{"formula": "CaYHf8C3N7", "sg": "P2/m", "case": "(113) surface", "xc": "RPBE", "O adsorption energy (RPBE) [eV]": -0.38, "energy of adsorption of OH (GGA-RPBE) [eV]": -1.33, "RPBE ΔΔE_ads (O − OH) [eV]": 0.95}
{"formula": "CuNbO3", "sg": "P-1, no. 2", "xc": "r2SCAN", "formation energy from the elements [eV/atom]": -2.13}
{"formula": "SrGeN2", "sg": "Pbca, no. 61", "xc": "r2SCAN", "theoretical density [g/cm^3]": 5.10, "cohesive energy per atom [eV/atom]": 4.51}
{"formula": "CdBe3Se4", "sg": "P21, no. 4", "case": "(101) slab", "xc": "r2SCAN", "surface energy per unit area [J/m^2]": 0.42}
{"formula": "Ge5Nb12SiTe24", "sg": "P-1, no. 2", "xc": "r2SCAN+rVV10", "K0 [GPa]": 39}
{"formula": "aluminum selenide", "sg": "Cmc21, no. 36", "case": "(110) slab", "xc": "r2SCAN", "surface energy per unit area [J/m^2]": 0.27}
{"formula": "perovskite SrIrO3", "sg": "Pnma, no. 62", "case": "(121) slab", "xc": "r2SCAN", "WF [eV]": 4.81, "measured": "SrIrO3 (orthorhombic perovskite, Pnma): work function = 5.3 eV (film, XPS secondary electron cut-off)"}
{"formula": "K3NaSn4O6", "sg": "R3, no. 146", "case": "(10-11) slab", "xc": "r2SCAN", "remark": "may be polar", "surface energy per unit area [J/m^2]": 0.54}
{"formula": "PtGe5As2", "sg": "P-1, no. 2", "xc": "r2SCAN+rVV10", "shear elastic modulus [GPa]": 64, "Young's modulus [GPa]": 157}
{"formula": "Ti2TaN3", "sg": "C2/m, no. 12", "case": "(10-1) slab", "xc": "r2SCAN", "surface energy per unit area [J/m^2]": 1.42}
{"formula": "SrB2O3F2", "sg": "P21, no. 4", "xc": "r2SCAN", "theoretical density [g/cm^3]": 4.10, "E_hull (compound itself excluded from the hull) [meV per atom]": 9, "cohesive energy per atom [eV/atom]": 6.25}
{"formula": "bismuth sulfide", "sg": "R-3m, no. 166", "xc": "r2SCAN+D4", "shear elastic modulus [GPa]": 20, "Young's modulus [GPa]": 50, "measured": "Bi2S3 (Pnma): Young's modulus = 41.5 GPa"}